{"compound": "WMo7", "space_group": "P4/mmm", "system": "neutral Mo-on-W antisite, 32-atom cell", "method": "rev-vdW-DF2", "near-Fermi-level density of states (DOS, window half-width ≈ 0.4 eV) [states/eV per atom]": 0.679}
{"compound": "MgAu2Zn5", "space_group": "C2/m", "method": "HSE", "near-Fermi-level density of states (DOS, window half-width ≈ 0.4 eV) [states/eV per atom]": 0.242}
{"compound": "triclinic Al2O11PSc6", "space_group": "P1, triclinic", "system": "two solute atoms far from each other", "method": "GGA-PBEsol", "remark": "doubtful: the reference from which the result counts may be unsound", "pair interaction energy E_int (negative values indicate attraction) [eV]": 0.010}
{"compound": "Hf2ZrS4Se2", "space_group": "Cm", "method": "HSE06+D3", "average spacing between neighboring layers [Å]": 6.148}
{"compound": "(100) monoclinic AgS2Y surface", "space_group": "P2/m, monoclinic", "system": "film thickness 13.0 Å", "method": "DFT-LDA", "conduction band minimum below the vacuum level [eV]": 3.41}
{"compound": "(101) tetragonal Mo2NbW3 surface", "space_group": "P4/mmm, tetragonal", "system": "film thickness 12.0 Å", "method": "HSE", "work function φ [eV]": 4.01}
{"compound": "rhombohedral cadmium dichloride", "space_group": "R-3m, rhombohedral", "method": "PET-MAD-S 1.6+D3(BJ) (machine-learned potential)", "atomic volume [Å³ per atom]": 24.7, "experiment": "volume = 24.94 Å³/atom (diffraction)"}
{"compound": "tetragonal HgK2Se4Sn", "space_group": "I-42m, tetragonal", "system": "substitutional In on the Hg site (InHg), 1/4 substitution", "method": "HSE", "calculated widest DOS gap near the Fermi level EF [eV]": 2.108, "experiment": "undoped HgK2Se4Sn (tetragonal): band gap = 2.01 eV"}
{"compound": "monoclinic KSTl", "space_group": "P21/m, monoclinic", "method": "GGA-PBEsol", "effective mass of electrons [m_e]": 0.42}
{"compound": "hexagonal thallium monobromide", "space_group": "P63/mmc, hexagonal", "system": "substitutional Zn on the Tl site (ZnTl), 1/18 substitution", "method": "HSE", "remark": "doubtful: it includes the strain energy of another functional's geometry", "substitution energy E_sub [eV]": 1.65}
{"compound": "Pt10InGa5", "space_group": "P2/m", "method": "r²SCAN", "atomic volume [Å³ per atom]": 15.3}
{"compound": "(100) tetragonal Ag4Cu surface", "space_group": "P4/nmm, tetragonal", "system": "film thickness 8.6 Å", "method": "r²SCAN", "surface energy γ [J/m^2]": 1.15}
{"compound": "hexagonal iron germanium telluride", "space_group": "P63/mmc, hexagonal", "system": "two-dimensional (2D) nanosheet, 2 layers thick", "method": "TM", "magnetic moment [μB/atom]": 1.08}
{"compound": "cubic La4Si3", "space_group": "I-43d, cubic", "system": "substitutional Ca on the La site (CaLa), 12.5% Ca doping", "method": "WC", "near-Fermi-level density of states (DOS, window half-width ≈ 0.4 eV) [states/eV per atom]": 0.738}
{"compound": "Hf2TiGeO8", "space_group": "Pmmm", "system": "neutral Hf vacancy (site 1 of 2), 36-atom cell", "method": "r²SCAN", "mean outward relaxation of the nearest neighbours around the defect [Å]": 0.165, "maximum host-atom displacement [Å]": 0.169}
{"compound": "CaNb2Ir2", "space_group": "I4/mmm", "system": "neutral Nb vacancy, 25-atom cell", "method": "r²SCAN", "mean outward relaxation of the nearest neighbours around the defect [Å]": 0.200, "maximum host-atom displacement [Å]": 0.203}
{"compound": "(11-20) trigonal BaGa2Pd2Y surface", "space_group": "P-3m1, trigonal", "system": "film thickness 6.8 Å", "method": "GGA-PBEsol", "calculated band gap [eV]": 0.00}
{"compound": "NaIO3", "space_group": "Pnma", "system": "(100) surface, 12.8 Å film", "method": "GGA-PBEsol", "surface energy γ [J/m^2]": 0.30}
{"compound": "T′-lanthanum copper oxide", "space_group": "I4/mmm, tetragonal", "method": "HISS", "near-Fermi-level density of states (DOS, window half-width ≈ 0.4 eV) [states/eV per atom]": 0.091}
{"compound": "Hf4Pd2AgAu5", "space_group": "I4mm", "method": "optPBE-vdW", "near-Fermi-level density of states (DOS, window half-width ≈ 0.4 eV) [states/eV per atom]": 0.362, "ΔE_mix vs. P4mm Hf2PdAu3 and P4mm Hf2PdAg3 [meV per atom]": -7.135}
{"compound": "rhombohedral Cd4SSe2Te", "space_group": "R3m, rhombohedral", "system": "neutral Cd vacancy (VCd) (site 5 of 8), 48 atoms per supercell", "method": "r²SCAN", "calculated widest DOS gap near the Fermi level EF [eV]": 0.773, "calculated HOMO-LUMO energy gap ΔEHL [eV]": 0.000}
{"compound": "(100) tetragonal BiTeU surface", "space_group": "P4/nmm, tetragonal", "system": "film thickness 4.3 Å", "method": "GGA-PBEsol", "mean nearest-neighbour (NN) spacing [Å]": 3.044, "distance between the top and bottom atomic planes of the slab [Å]": 3.722, "separation of the closest pair of atoms [Å]": 3.015}
{"compound": "tetragonal C2Nb3", "space_group": "P4/mbm, tetragonal", "method": "LAK", "near-Fermi-level density of states (DOS, window half-width ≈ 0.4 eV) [states/eV per atom]": 0.433}
{"compound": "monoclinic Ge2NiSr2", "space_group": "C2/m, monoclinic", "method": "r²SCAN", "lattice parameter a [Å]": 11.72, "cell length b [Å]": 4.340, "c [Å]": 10.83, "volumetric mass density [g/cm³]": 5.212, "mean nearest-neighbour (NN) spacing [Å]": 2.729, "interaxial angle β in the conventional cell [°]": 118.7}